First-principles data

According to PBE+D3(BJ), 2H-GaS ((0001) biaxial strain, ε = +0.8%) has a mean atomic volume of 21.7 Å^3/atom. Experimentally, unstrained GaS (P63/mmc) has a volume of 21.57 Å³/atom (diffraction).
According to GFN1-xTB (tight binding), Ga$_5$InN$_6$ [P3m1] ((0001) biaxial strain, ε = -1.5%) has a mean atomic volume of 13.3 Å^3/atom.
According to TPSS, TiSiO$_4$ [Cmmm] has a mean atomic volume of 9.3 Å^3/atom.
At the DFT (PBE) level, GaScO$_3$ [I4/mcm] shows a mean atomic volume of 10.7 Å^3/atom.